Simulation summary

Compound & Symmetry & System & lab value & Theory & Remark & Result \\
\hline
tetragonal Ba2ZrTiO6 & P4/mmm, no. 123 & uniaxial strain ∥ [001]: +0.8% & - & MACE-MPA-0 (machine-learned potential) & - & mean atomic volume 14 Å^3/atom \\
monoclinic W2NbCN2 & Pm, no. 6 & - & - & PBE & - & mean atomic volume 11 Å^3/atom \\
NbW & Cmmm & - & - & SevenNet-l3i5 (machine-learned potential) & - & mean atomic volume 17 Å^3/atom \\
trigonal SiSe2 & P3_221, no. 154 & - & - & PBEsol & - & stiffness matrix element C33 96.29 GPa; stiffness matrix element C44 19.11 GPa; VRH Poisson's ratio 0.326; polycrystalline longitudinal elastic wave velocity vl 3.195 km s⁻¹; S-wave velocity of the polycrystalline material 1.624 km s⁻¹; θD from the mean sound velocity 185.9 K \\
Sr2PtTeO6 & C2/m & - & - & PBEsol & - & minimum optical phonon frequency ω_min at the Γ point (imaginary modes negative) 49.26 cm-1; mean electronic dielectric constant ε∞ 3.909; directionally averaged long-wavelength refractive index 1.977 \\
trigonal ordered Sn1.5Ge0.5C & P3m1, no. 156 & - & - & rev-vdW-DF2 & - & E_form 0.7 eV atom⁻¹ \\
Hg2PbSe2Te & Immm & - & - & PET-MAD-S 1.6 (machine-learned potential) & without LO-TO splitting & highest optical phonon frequency at Γ 142 cm-1 \\
tetragonal InCu2AuSn2 & I4mm, no. 107 & - & - & PET-OMat-S (machine-learned potential) & - & minimum optical phonon frequency ω_min at the Γ point (imaginary modes negative) -27.38 cm-1 \\
orthorhombic ordered CsCl0.75Br0.25 & Pmmm, no. 47 & - & - & PBE & - & E_form -2.2 eV atom⁻¹ \\
hexagonal FeGe & P6/mmm & spins ferromagnetic & FeGe (hexagonal kagome (CoSn type), P6/mmm): band gap = 0 eV (metallic, no gap) & r²SCAN & - & theoretical Eg 0.0 eV \\
trigonal ordered Ge0.75Sn0.25 & P-3m1, no. 164 & under biaxial strain of +1.6% in the (0001) plane & - & PBE & - & mean atomic volume 28 Å^3/atom \\
HfVN2 & P-6m2 & - & - & SevenNet-l3i5 (machine-learned potential) & - & minimum optical phonon frequency ω_min at the Γ point (imaginary modes negative) 166.1 cm-1 \\